Q: What does rigid-ion Morse (force field) give for tetragonal SrSnO3?
A: The lowest zone-center optical phonon frequency (negative if imaginary) is -25.26 cm^-1.

Task: estimate the HSE06@PBE result for monoclinic Bi2 Br1 I1 (space group Cm) (+1.5% shear deformation between [100] and [010]).
Answer: calculated Eg 0.8 eV
When BiBr0.5I0.5 (alloy, C2/m) is measured, the band gap is 0.1 eV (77 K, laser ARPES on cleaved).

Q: What does DFT-PBE give for PtFe (space group Pm-3m) (on the lattice of CoFe)?
A: The average nearest-neighbor distance is 2.461 angstrom and the Pt-site bond length averaged over the 8 nearest neighbours is 2.461 angstrom.

Q: What does DFT-PBEsol give for scheelite-type AgTcO4 (space group I41/a) (+2% uniaxial strain along [001])?
A: The hole conductivity effective mass (directional harmonic mean) is 2.131 m_0.

Task: estimate the DFT-PBE result for monoclinic Al3 Ga1 O8 Zn2 (space group Cm) ((001) biaxial strain, ε = -0.75%) (remark: doubtful).
Answer: hole conductivity effective mass (directional harmonic mean) 1.495 m_0

Task: estimate the DFT-PBEsol result for Ru4HfTiSi4 (space group P4/mmm).
Answer: heat of formation -0.7 eV/atom

Task: estimate the PW91 result for orthorhombic C1 Hf4 N2 (space group Cmme) (at a pressure of 5 GPa).
Answer: calculated Eg 0.0 eV

Q: What does WC give for hexagonal Cs1 Cu1 I3 (space group P6_3/mmc) (remark: doubtful: it includes the strain energy of another functional's geometry)?
A: The heat of formation is -0.8 eV/atom.

Task: estimate the DFT-PBEsol result for CaF2-type NiSi2.
Answer: cell volume per atom 13 A^3/atom
In experiments on it, the volume is 13.17 Å³/atom (diffraction).

Q: What does HSE06@PBE give for PbSb2O6-type SrSb2O6 (space group P-31m) (uniaxial strain ∥ [0001]: -1%)?
A: The calculated Eg is 4.7 eV.
Measurements on unstrained SrSb2O6 (P-31m) find a band gap of 5.0 eV (powder, optical).

Q: What does MACE-MPA-0 (machine-learned potential) give for rhombohedral Hg1 Li4 Pb1 Rh2 (space group R3m)?
A: The cell volume per atom is 16 A^3/atom.

Task: estimate the DFT-PBEsol result for rhombohedral Fe1 Ga1 O6 Sb2 (space group R3).
Answer: net magnetization 0.5 Bohr magnetons per atom